{"compound": "M'-yttrium tantalate", "space_group": "P2/c", "system": "+2% biaxial strain in the (100) plane", "experimental value": "unstrained YTaO4 (P2/c): volume = 12.21 Å³/atom (diffraction)", "method": "r2SCAN", "average volume per atom [Å³/atom]": 13}
{"compound": "ordered Lu₂Hf₀.₅Zr₀.₅N₃", "space_group": "C2/m", "method": "SevenNet-l3i5 (machine-learned potential)", "average volume per atom [Å³/atom]": 13}